PBEsol run on In2MgTe3 [Immm] finished: V/N = 28.2 A^3/atom
r2SCAN run on Pt4Re2Si [P4/mmm] finished: V/N = 15.1 A^3/atom
r2SCAN+rVV10 run on NbBiS2 [P-6m2] finished: V/N = 21.6 A^3/atom
r2SCAN+rVV10 run on ScNaSe2 [P3m1] finished: V/N = 25.1 A^3/atom
vdW-DF3-opt2 run on PbGe2S3 [Cmc2_1] finished: V/N = 22.8 A^3/atom
r2SCAN+rVV10 run on CaCN2 [R-3m] finished: V/N = 14.3 A^3/atom; vs measured: volume 14.54 Å³/atom (diffraction)
r2SCAN run on Sc4Zr4Pt7Cu [Cmmm], no spin finished: V/N = 18.1 A^3/atom
r2SCAN run on Zn2Se4O9 [P-1] finished: V/N = 14.7 A^3/atom
r2SCAN+rVV10 run on Pb3SrGeSe5 [R3m] finished: V/N = 27.9 A^3/atom
r2SCAN run on Na2KSb [Fm-3m] finished: V/N = 28.7 A^3/atom
r2SCAN run on Pd2Li2K [P4/nmm] finished: V/N = 23.2 A^3/atom
r2SCAN run on AuAg3S2 [I4_132] finished: V/N = 19.5 A^3/atom; vs measured: AuAg3S2 (P4132): volume 19.13 Å³/atom (diffraction)
r2SCAN+rVV10 run on VUCsO6 [P2_1/c] finished: V/N = 17.1 A^3/atom; vs measured: volume 17.31 Å³/atom (diffraction)
r2SCAN+rVV10 run on CuI [P3m1] finished: V/N = 26.6 A^3/atom; vs measured: CuI (F-43m): volume 27.74 Å³/atom (diffraction)
r2SCAN run on PdCaH2 [P4/mmm] finished: V/N = 12.1 A^3/atom
r2SCAN+rVV10 run on alpha-Cs2CdI4 [P21/m] finished: V/N = 47.4 A^3/atom; vs measured: volume 48.51 Å³/atom (diffraction)